Calculated properties

[DFT (PBE)] YAl6InN8 in C2/m, no. 12, at a pressure of 12 GPa: calculated min. direct gap = 2.630 eV
[hybrid DFT (HSE06)] silicon dioxide (SiO2) in P6_222, no. 180, uniaxial strain ε = +4.5% along [1-100]: calculated min. direct gap = 7.498 eV [experiment: unstrained SiO2 (P42/mnm): optical gap 8.75 eV (single crystal, 290 K, optical absorption threshold)]
[DFT (LDA)] ordered GaP0.5Sb0.5 in P-4m2, no. 115 (remark: doubtful: the gap is so narrow that the bands may be crossed or inverted): calculated min. direct gap = 0.116 eV
[GW (G₀W₀@PBEsol)] ordered Mg0.5Hg0.5S in R3m, no. 160, uniaxial strain ε = -2.4% along [11-20]: calculated min. direct gap = 1.507 eV
[DFT (PBE)] Bi3SbTe6, sheet: calculated min. direct gap = 1.132 eV
[hybrid DFT (HSE06)] Ga7P2As5 in R3m, no. 160: calculated min. direct gap = 1.646 eV
[hybrid DFT (HSE06)] CdHg2SeTe2 in P3m1, +5.4% shear strain between [1-100] and [11-20] (remark: doubtful: the gap is so narrow that the bands may be crossed or inverted): calculated min. direct gap = 0.176 eV
[GW (G₀W₀@PBE)] β-zinc pyrovanadate in C2/m, no. 12, uniaxial strain ε = -3.6% along [100]: calculated min. direct gap = 3.724 eV
[DFT (PBE)] ordered Hf0.25Zr0.75S2 in I-42m, no. 121, at a pressure of 0.5 GPa: calculated min. direct gap = 1.139 eV
[DFT (r2SCAN)] ordered Sr0.5Ca0.5TiO3 in I-42m, no. 121, -2.4% (001) biaxial strain: calculated min. direct gap = 2.749 eV
[HSE06@PBE] ZrPtS2Se2, ultrathin sheet, isotropic in-plane strain of +1.5%: calculated min. direct gap = 1.819 eV
[AM05] CdSnS2 in R3m, no. 160: calculated min. direct gap = 0.971 eV
[revTPSS] ordered Sr0.5Ca0.5HfO3 in Pmm2, no. 25: calculated min. direct gap = 4.032 eV
[DFT (LDA)] CuGaSeTe in I2_12_12_1, no. 24, +3% (001) biaxial strain (remark: doubtful: the gap is so narrow that the bands may be crossed or inverted): calculated min. direct gap = 0.029 eV [experiment: CuGaSeTe (I-42d): band gap 1.5 eV (film, optical transmittance and reflectance)]
[r2SCANh] dicopper oxide (Cu2O) in Pn-3m, no. 224: calculated min. direct gap = 1.684 eV [experiment: band gap 2.1 eV (direct)]
[rev-vdW-DF2] WMo3Te8 in Imm2, +3% biaxial strain in the (010) plane, other dimensions held: calculated min. direct gap = 0.781 eV
[LAK] LiInTe2 in P3m1, +2.25% biaxial strain in the (0001) plane, other dimensions held: calculated min. direct gap = 0.261 eV [experiment: unstrained LiInTe2 (chalcopyrite, I-42d): band gap 1.46 eV]
[GFN1-xTB (tight binding)] W2Se3S, sheet: calculated min. direct gap = 2.080 eV
[DFT (r2SCAN)] tetragonal barium titanium oxide in P4mm, no. 99, -0.8% (110) biaxial strain: calculated min. direct gap = 2.549 eV [experiment: unstrained BaTiO3 (P4mm): smallest direct gap 3.05 eV (298 K, optical absorption)]
[DFT (LDA)] ordered AlTe0.25Se0.5S0.25, ultrathin sheet: calculated min. direct gap = 1.502 eV
[PBE+D3] LaCuSTe in P2_1/c, no. 14, under biaxial strain of +1.5% in the (010) plane, other dimensions fixed: calculated min. direct gap = 0.430 eV
[HSE06@PBE] Ga3AlO6 in R3, +2% biaxial strain in the (0001) plane, other dimensions held: calculated min. direct gap = 4.249 eV [experiment: Al0.5Ga1.5O3 (alloy, monoclinic beta, C2/m): band gap 5.15 eV (film, XPS energy loss onset)]
[PBE+rVV10L] ordered AlSe0.75S0.25 in P3m1, no. 156: calculated min. direct gap = 2.180 eV
[hybrid DFT (HSE06)] ordered CdS0.5Te0.5 in P3m1, no. 156, uniaxial strain ε = -1% along [11-20] (remark: doubtful: the step to a band edge, which was taken from another method's bands, may not hold here): calculated min. direct gap = 0.819 eV